Calculated properties

Crystal; Symmetry; System; Functional; Remark; Result; lab value
aragonite-type strontium carbonate; -; -; r2SCAN+rVV10; -; bulk modulus B_0 69 GPa; bulk modulus 62 GPa (powder, high-pressure X-ray diffraction)
Ba₄Ta₂O₉; P6₃/m, no. 176; -; r2SCAN (on a learned potential's structures, which DFT didn't relax again where its forces were small, with any size correction from that potential's own relaxations); here with no correction for the supercell's size; activation barrier for oxygen vacancy migration in three dimensions 1.80 eV; -
FeAs (iron arsenide); P6₃/mmc, no. 194; -; r²SCAN; -; enthalpy of formation -0.1 eV/atom; FeAs (westerveldite, Pnma): formation enthalpy -43.51 kJ/mol, or -0.2255 eV/atom (298.15 K)
Al₃BN₄; Cm, no. 8; -; TASK; -; computed difference between the minimum direct gap and the fundamental gap with the TASK functional 0.00 eV; -
RbGd₂CuSe₄; Cmcm, no. 63; -; r2SCAN+rVV10; -; net magnetic moment μ 0.0 μB per atom; -
Bi24NbSb7Te48; P1; -; r2SCAN+rVV10; the magnetic order is undecided; "max. atomic moment 1.25 μ_B; magnetisation μ_0M 0.01 T; E(lowest non-FM order) − E(FM) 0.0 meV per magnetic atom"; -
Sr₂YRuO₆ (strontium yttrium ruthenate); P2₁/c, no. 14; -; r²SCAN; -; "modulus of elasticity in shear 72 GPa; E-modulus 186 GPa"; -
SiS; Pnma; -; HSE; -; computed minimum direct energy gap 1.39 eV; -
Y₄PtSe₃; Cmcm, no. 63; -; optB86b-vdW; -; mean atomic volume 23 Å3/atom; -
(112̄6)-oriented ilmenite-type magnesium metagermanate surface; R3̄, no. 148; -; r²SCAN; -; E_surf 1.4 J/m^2; -
Cu₇Au₅; C2/m, no. 12; -; r²SCAN; -; bulk modulus B_0 157 GPa; -
SnSb₄Te₇; P3̄m1, no. 164; -; optB86b-vdW; -; "density 6.38 g/cm³; E_hull (compound itself excluded from the hull) 0 meV/atom"; -
PrZn₁₁; I4₁/amd, no. 141; -; r²SCAN; -; E_form of the lowest-energy stoichiometric antisite pair 3.55 eV; -
(101̄)-oriented HfZr₄O surface; C2/c, no. 15; -; r²SCAN; -; E_surf 2.1 J/m^2; -
Al₃BC; P6₃cm, no. 185; -; HSEsol; -; enthalpy of formation -0.2 eV/atom; -
LiMgSb; P6₃mc, no. 186; -; HSE; -; "computed minimum direct energy gap 2.06 eV; computed band gap including spin-orbit coupling 1.44 eV"; -
CdSc₂O₄; Pnma, no. 62; put: acceptor, on: cation, density: 19, kelvin: 700, level: hse06-edges; py-sc-fermi, on r2SCAN's energies with HSE06's band edges; or more; electron chemical potential at 700 K measured from the top of the valence band 1.62 eV; -
LaNiRhGa₂; P4/nmm, no. 129; -; r²SCAN; -; mean atomic volume 18 Å3/atom; -
CdAlBiTe; R3m, no. 160; -; r²SCAN; -; "density 5.90 g/cm³; E_hull (compound itself excluded from the hull) 2 meV/atom; cohesive energy 2.59 eV/atom"; -
Al₂SiS; I4̄2d, no. 122; -; r2SCAN+rVV10; -; (001) surface energy (lowest-energy termination) 1.111 J/m^2; -
C49 zirconium disilicide; -; -; GGA-PBEsol; -; "modulus of elasticity in shear 103 GPa; E-modulus 246 GPa"; Young's modulus 234.8 GPa (orthorhombic)
(023)-oriented Ti₄AlN₂ surface; Cmcm, no. 63; -; r²SCAN; -; vacuum work function 3.6 eV; -
Ag16Cd7CrSi8O32; C2; -; r²SCAN; -; net magnetic moment μ 0.0 μB per atom; -
Cr₅Si; Cmmm, no. 65; -; r²SCAN; -; "max. atomic moment 2.23 μ_B; magnetisation μ_0M 0.00 T; absolute spin polarisation at the Fermi level 0.00 %; E(lowest non-FM order) − E(FM) -115 meV per magnetic atom"; -